Simulation summary

With HSE06, we obtain for scandium(III) telluride [#71] a mean atomic volume of 30.6 Å^3/atom. Experimentally, Sc2Te3 (Fddd) has a volume of 29.41 Å³/atom (298 K, diffraction).

Calculations on CoPt2Ni3 intermetallic [#156] with PET-OMat-S (machine-learned potential) yield a mean atomic volume of 12.7 Å^3/atom.

Calculations on CoMg2In2 intermetallic [#123] with LAK yield a mean atomic volume of 23.9 Å^3/atom.

With r2SCAN+D3(BJ), we obtain for In2Se5 [C2/m] a mean atomic volume of 27.3 Å^3/atom.